DFT results

Formula	Symmetry	Case	Functional	Remark	Top optical phonon [cm⁻¹]	experiment
GeSi5	P2/m	-	GFN1-xTB (tight binding)	without LO-TO splitting	446	-
R8 Si	R-3	+1% biaxial strain in the (0001) plane	GGA-PBEsol	without LO-TO splitting	476	unstrained Si (diamond cubic, Fd-3m): highest zone-centre phonon = 520 cm⁻¹ (single crystal, micro-Raman)
orthorhombic Ga2BP3	#44	(001) in-plane biaxial strain of +3%	GGA-PBEsol	without LO-TO splitting	667	-
CsCl-type LiPb	-	-	GGA-PBEsol	without LO-TO splitting	260	-
marcasite-type RuAs2	-	-	SevenNet-0 (machine-learned potential)	without LO-TO splitting	228	-
monoclinic Pb3Si3N8	#6	-	MACE-MPA-0+D3(BJ) (machine-learned potential)	without LO-TO splitting	875	-
orthorhombic BaCdPb2	#38	-	GGA-PBEsol	without LO-TO splitting	109	-
rhombohedral SbBPAs	#160	-	GGA-PBEsol	without LO-TO splitting	608	-
rhombohedral LuGa2AlO6	#146	-	r²SCAN	without LO-TO splitting	706	-
monoclinic ordered Ga0.75Al0.25As	#8	(001) in-plane biaxial strain of -0.5%	MACE-MPA-0 (machine-learned potential)	without LO-TO splitting	334	-
MgCu7O8	Pm	-	MACE-MPA-0 (machine-learned potential)	without LO-TO splitting	534	-
HfGeO4	Cmmm	-	PBE+U	without LO-TO splitting	770	-
orthorhombic ZnInAlO4	#74	-	MACE-MPA-0+D3(BJ) (machine-learned potential)	without LO-TO splitting	636	-
In2Ga2SSe3	P3m1	-3% uniaxial strain along [11-20]	PBE+D3(BJ)	without LO-TO splitting	300	-
cubic Rb2PtI6	#225	-	GGA-PBEsol	without LO-TO splitting	184	-
Si2CGe	Pmm2	-	r²SCAN	without LO-TO splitting	610	-
trigonal Ba3ZrHf2O9	#164	-	GGA-PBEsol	without LO-TO splitting	789	-
hexagonal ScZn2Te3H	#187	-	PET-MAD-S 1.6 (machine-learned potential)	without LO-TO splitting	805	-
anatase TiO2	#141	-	PET-OMAD-S (machine-learned potential)	without LO-TO splitting	614	highest zone-centre phonon = 639 cm⁻¹ (anatase, powder, Raman)
trigonal ordered Zr0.5Ti0.5S2	#164	(0001) in-plane biaxial strain of +3%	SevenNet-0+D3(BJ) (machine-learned potential)	without LO-TO splitting	328	-
cubic Rb4MoS4	#215	-	PET-OMat-S (machine-learned potential)	without LO-TO splitting	347	-
InTe	-	sheet, lattice parameters set to InSe values	GGA-PBEsol	without LO-TO splitting	225	-
monoclinic ordered Cs0.5Rb0.5GeI3	#6	-	GGA-PBEsol	without LO-TO splitting	184	-
Ge	-	-	GFN1-xTB (tight binding)	without LO-TO splitting	228	highest zone-centre phonon = 301 cm⁻¹ (diamond type, Raman scattering)
LiNbO2	P63/mmc	+2% biaxial strain in the (11-20) plane	GGA-PBEsol	without LO-TO splitting	689	-
HgZnSeTe	Pmm2	-	GGA-PBE	without LO-TO splitting	171	-
trigonal AuScSe2	#156	(11-20) in-plane biaxial strain of +1.2%	GGA-PBEsol	without LO-TO splitting	277	-
cubic Pt3Hg	#221	(111) in-plane biaxial strain of +0.8%	PET-OMAD-S (machine-learned potential)	without LO-TO splitting	173	-
orthorhombic W2RuPt	#25	-	SevenNet-l3i5 (machine-learned potential)	without LO-TO splitting	203	-
hexagonal TiMoN2	#187	-	WC	without LO-TO splitting	656	-
orthorhombic Al3PN2	#36	-	MACE-MPA-0 (machine-learned potential)	without LO-TO splitting	625	-
monoclinic MnBi2SnO6	#8	-	SevenNet-0 (machine-learned potential)	without LO-TO splitting	585	-